Calculated properties

As measured, Cu (Fm-3m) at ambient pressure has a volume of 11.81 Å³/atom (diffraction). When Cu (space group Fm-3m) (at 3 GPa) is calculated with PET-OMAD-S (machine-learned potential), the volume is 11.1 Å³/atom.